First-principles data

crystal & symmetry & case & theory & remark & result & observed \\
\hline
Mg₂Hg₂SSeTe₂ & Cmm2 & using the Cd₂Hg₂SSeTe₂ cell parameters & HSE06 & - & theoretical min. direct gap 1.132 eV & - \\
Ta2W2CN3 & Pm & - & MACE-MPA-0 (machine-learned potential) & - & Hill shear modulus 137.0 GPa; polycrystalline Young's modulus (Hill) 364.7 GPa; Voigt-Reuss-Hill Poisson ratio ν_VRH 0.331; polycrystalline longitudinal sound velocity 5.929 km s⁻¹; S-wave velocity of the polycrystalline material 2.981 km s⁻¹; Debye temperature (elastic) 453.8 K & - \\
LiB & P63/mmc & on the lattice of IrB & LDA & - & N(E) within ~0.2 eV of E_F 0.459 states/eV per atom; average Fermi velocity 5.706 10⁵ m/s & - \\
CrIr2Zn & Cmmm & - & MACE-MPA-0 (machine-learned potential) & - & average volume per atom 13.7 A^3/atom & - \\
ordered Ga₀.₅Al₀.₅N & P4/mmm & under an applied pressure of 12 GPa & PBEsol & - & theoretical min. direct gap 2.607 eV & - \\
Mg2HgSeTe2 & Cm & on the lattice of Cd2HgSeTe2 & HSE06 & - & theoretical min. direct gap 1.726 eV & - \\
NaLiS & F-43m & - & PET-OMAD-S (machine-learned potential) & without LO-TO splitting & highest optical phonon frequency at Γ 263 1/cm & - \\
Mg₂GaPN₄ & Pmn2₁ & under biaxial strain of +1.6% in the (001) plane, other dimensions fixed & r2SCAN+D3(BJ) & - & theoretical min. direct gap 2.956 eV & - \\
TaW₄Mo & Cmm2 & - & PBEsol & - & ΔE_f -0.05 eV atom⁻¹ & - \\
Hf2MoPd & Fm-3m & - & r2SCAN & - & ΔE_f -0.41 eV atom⁻¹ & - \\
CuGa₃As₂Se₂ & P-4m2 & - & PET-OMAD-S (machine-learned potential) & without LO-TO splitting & highest optical phonon frequency at Γ 266 1/cm & - \\
In2Al3Sb5 & I-4m2 & - & PBEsol & - & incompressibility 49 GPa & - \\
BaIrGeO₆ & P312 & - & rev-vdW-DF2 & not the ground state & N(E) within ~0.2 eV of E_F 0.608 states/eV per atom; spin polarization around the Fermi energy 33.11 %; highest spin moment of any atom 1.035 μB & - \\
ScSF & P4/nmm & using the YSF cell parameters & r2SCAN & - & lowest optical-branch frequency at the BZ center (negative for an imaginary mode) -34.87 1/cm; average high-frequency dielectric constant 7.300; n_∞ (orientational average) 2.702 & - \\
Hf₃ZrCN₃ & Pmmm & - & PBEsol & - & Debye temperature (elastic) 564.9 K & - \\
SrAg2GeS4 & I222 & - & PET-OMat-S (machine-learned potential) & - & average volume per atom 23.2 A^3/atom & - \\
Mg₄P₆N₁₂S & I-43m & - & Hartree-Fock & - & theoretical band gap 13.71 eV & - \\
RaPdO3 & P63mc & - & PET-MAD-S 1.6 (machine-learned potential) & - & average volume per atom 15.3 A^3/atom & - \\
marcasite iron ditelluride & Pnnm & under an applied pressure of 4.5 GPa & PBEsol & - & average volume per atom 19.6 A^3/atom & FeTe2 (Pnnm) at ambient pressure: volume 21.44 Å³/atom (diffraction) \\
Hg₂Zn₄S₅Se & R3m & +1% isotropic strain within the (0001) plane & CAM-B3LYP & - & average volume per atom 22.8 A^3/atom & - \\
InAl₃Sb₂As₂ & P3m1 & - & PBEsol & - & elastic modulus C44 22.59 GPa; Voigt-Reuss-Hill Poisson ratio ν_VRH 0.295; estimated Vickers hardness (empirical correlation) 4.035 GPa; polycrystalline longitudinal sound velocity 4.514 km s⁻¹; S-wave velocity of the polycrystalline material 2.436 km s⁻¹; Debye temperature (elastic) 269.3 K & - \\
Rb₂Li₂ThO₄ & C2/m & - & r2SCAN0 & - & theoretical min. direct gap 5.310 eV & - \\
ordered In₁.₅Al₀.₅S₃ & Cm & - & rVV10 & without LO-TO splitting & highest optical phonon frequency at Γ 509 1/cm & - \\
silver aluminum disulfide & P-4m2 & using the AgAlSe₂ cell parameters & HSE06 & - & theoretical min. direct gap 2.234 eV & unstrained AgAlS2 (chalcopyrite, I-42d): band gap 3.13 eV \\
Zr₆PdSi₂ & P-62m & - & rSCAN & - & theoretical band gap 0.00 eV & - \\
Rb2LiTcO4 & I-4 & - & MACE-MPA-0 (machine-learned potential) & - & ΔE_f -1.72 eV atom⁻¹ & - \\
Ti₃GeN₄O₂ & P1 & - & PBEsol & - & average volume per atom 15.8 A^3/atom & - \\
Cu₂InAlSe₄ & I-4 & - & HISS & - & theoretical band gap 2.08 eV & - \\
SrIrCd₂ & Cm & - & HSE06 & - & theoretical band gap 0.00 eV & - \\
TaAu & P4/nmm & - & N12 & - & average volume per atom 17.4 A^3/atom & - \\
Lu₂SiS & R-3m & - & HSE06 & without LO-TO splitting & highest optical phonon frequency at Γ 341 1/cm & - \\
ordered Ta₁.₅Nb₁.₅S₂ & Amm2 & - & HSE06+D3(BJ) & doubtful: it relaxed to a cell whose proportions differ from the given one's by over 8% & average volume per atom 15.4 A^3/atom & - \\